First-principles data

At the DFT-PBE level, V_{Mg}× (site 3 of 3) in Mg₃CdF₈ (Pmmm) (36-atom cell) shows a largest spin moment on one atom of 0.249 μB.
According to DFT (r2SCAN), a (112̄0)-oriented surface of CuCrS₂ (R3m) (6.9 Å film) has a largest spin moment on one atom of 2.869 μB.
At the PBEsol+SOC level, CdCl2-type NiCl₂ (under -4.5% of biaxial strain in the (0001) plane) shows a largest spin moment on one atom of 1.429 μB. In the lab, unstrained NiCl2 (CdCl2 type, R-3m) shows an ordered moment of 2.11 μB (for Ni).
At the DFT (r2SCAN) level, MnPtS₄ (P2/m) shows a largest spin moment on one atom of 3.190 μB.
At the DFT (r2SCAN) level, Li2MgMn3O8 (R-3m) shows a largest spin moment on one atom of 2.905 μB. In the lab, Li2MgMn3O8 (cation-ordered cubic spinel, P4332) shows an ordered moment of 3 μB (powder, for Mn, 1.8 K, SQUID magnetisation isotherm up to 7 T).
At the DFT (LDA) level, V_{Te}× (next to 3 Mn and 1 Zn) in MnZnTe₂ (R3m) (28-atom cell) (remark: not the ground state) shows a largest spin moment on one atom of 4.697 μB.
According to DFT (r2SCAN), F substituting for O (4-fold site) in NaCu7O4 (C2/m) (1 in 8) has a largest spin moment on one atom of 0.115 μB.
According to DFT (LDA), a neutral Al vacancy (site 3 of 4) in kyanite (Al2SiO5) (P-1) (32-atom cell) (remark: doubtful: differences from other cells or methods may come from unequal k-meshes, smearings or other settings) has a largest spin moment on one atom of 0.305 μB.
According to DFT-PBEsol, MnSnO₄ (P2/m) has a largest spin moment on one atom of 2.431 μB.
According to DFT-PBEsol, a neutral Ge vacancy in β-Ge3N4 (P63/m) (28-atom cell) (remark: doubtful) has a largest spin moment on one atom of 0.709 μB.
According to DFT-PBE, NaCrSe₂ (R3̄m) has a largest spin moment on one atom of 3.011 μB. Experimentally, it has an ordered moment of 2.3 μB (for Cr, neutron diffraction).
According to DFT-PBE, a two-dimensional (2D) nanosheet of Mn₂P₂SeS₅ (remark: not the ground state) has a largest spin moment on one atom of 4.056 μB.
According to DFT-PBE, P_{O} (next to 2 Zr) in Pb₂ZrTiO₆ (Pmm2) (8.33% P) has a largest spin moment on one atom of 0.273 μB.
At the WC level, LiCoPO₄ (I4̄) shows a largest spin moment on one atom of 2.595 μB. In experiments on LiCoPO4 (olivine, Pnma), the ordered moment is 3.35 μB (for Co).
At the DFT-PBEsol level, ZnMnS₂ (P3m1) shows a largest spin moment on one atom of 4.224 μB.
According to DFT (r2SCAN), Na₃MnCAsO₇ (P2₁/m) has a largest spin moment on one atom of 4.545 μB.
According to DFT (r2SCAN), MnAlO₃ (P1̄) has a largest spin moment on one atom of 3.190 μB.
At the DFT-PBE level, V_{Sb}× in CoSb₃ skutterudite (32-atom cell) shows a largest spin moment on one atom of 0.384 μB.
At the mBJ level, MgNiTi₂O₆ (R3) shows a largest spin moment on one atom of 1.771 μB.
At the DFT-PBE level, a (001)-oriented surface of NaTmO₂ (I4₁/amd) (7.7 Å film) shows a largest spin moment on one atom of 1.781 μB.
According to DFT-PBE, NiCO₃ (R3̄c) (remark: not the ground state) has a largest spin moment on one atom of 1.606 μB. Measurements on it find an ordered moment of 1.9 μB (for Ni, at 4.5 K, by neutron diffraction, on a powder).
According to hybrid DFT (HSE06), Mn₃PdTe₄ (C2/m) has a largest spin moment on one atom of 4.390 μB.
According to DFT-PBEsol, Cs2LiCoF6 (R-3m) has a largest spin moment on one atom of 2.972 μB.
According to DFT (LDA), the (100) surface of O'3-NaNiO2 (C2/m) (5.0 Å film) has a largest spin moment on one atom of 0.607 μB.